DFT results

r2SCAN+rVV10 gives strontium azide (space group Fddd, #70) a volume of 14.6 Å³ per atom.
r2SCAN+rVV10 gives Sc2SnTe4 (space group C2/m) a volume of 31.3 Å³ per atom.
DFT-r2SCAN predicts that Pd13Te2 (space group P-1) has a volume of 15.8 Å³ per atom.
r2SCAN+rVV10 gives wurtzite ZnTe (space group P63mc) a volume of 28.1 Å³ per atom. When it is measured, the volume is 27.59 Å³/atom (diffraction).
DFT-r2SCAN predicts that CoTe (space group P63/mmc) has a volume of 18.7 Å³ per atom.
DFT-r2SCAN predicts that bismuth molybdenum oxide (Bi2MoO6) (space group Cmce, #64) has a volume of 13.4 Å³ per atom. In the lab, Bi2MoO6 (Pca21) shows a volume of 13.64 Å³/atom (diffraction).
DFT-r2SCAN predicts that potassium gold germanide (KAu3Ge2) (space group Cmcm, #63) has a volume of 22.6 Å³ per atom.
PBE0 gives Na4SnO4 (space group P-1) a volume of 15.0 Å³ per atom. In experiments on Na4SnO4 (P-1), the volume is 15.05 Å³/atom (293 K, diffraction).
DFT-r2SCAN predicts that CsCl-type LaZn (space group Pm-3m, #221) has a volume of 26.4 Å³ per atom. When it is measured, the volume is 26.37 Å³/atom (diffraction).
DFT-PBEsol predicts that potassium samarium boride (KSmB12) (space group Fm-3m, #225) has a volume of 10.2 Å³ per atom.
DFT-r2SCAN gives zinc tin sulfide (Zn2SnS4) (space group I-42m, #121) a volume of 22.6 Å³ per atom.
DFT-r2SCAN predicts that BaIrGe3 (space group I4mm) has a volume of 21.3 Å³ per atom.
r2SCAN+rVV10 gives strontium tin oxide (SrSn2O3) (space group Pcca, #54) a volume of 22.5 Å³ per atom.
DFT-r2SCAN gives Ba3AlO5 (space group I4/mcm) a volume of 16.9 Å³ per atom.
DFT-HSE06 predicts that Zn4TeSe3 (space group R3m, #160) has a volume of 24.6 Å³ per atom.
r2SCANh gives pyroxene-type BiGaO3 a volume of 13.8 Å³ per atom.
DFT-r2SCAN gives perovskite Ti3AlC a volume of 14.5 Å³ per atom.
DFT-r2SCAN gives Sr4Al2O6(O2) (space group P1, #1) a volume of 15.4 Å³ per atom.
DFT-r2SCAN gives Y2PPo (space group I4_1/amd, #141) a volume of 27.4 Å³ per atom.
r2SCAN+U predicts that Li2NiO2 (space group P-3m1) has a volume of 8.3 Å³ per atom. Experimentally, Li2NiO2 (Immm) has a volume of 9.39 Å³/atom (diffraction).
DFT-r2SCAN gives Er2CuCd intermetallic (space group P4/mmm, #123) a volume of 22.3 Å³ per atom.
r2SCAN+D4 gives CdSb4Te7 (space group P-3m1, #164) a volume of 32.2 Å³ per atom.
DFT-r2SCAN predicts that iron boride (Fe3B2) (space group Cmmm, #65) has a volume of 9.0 Å³ per atom.
DFT-HSE06 predicts that Y3In2Ga3O12 (space group Ia-3d) has a volume of 12.4 Å³ per atom.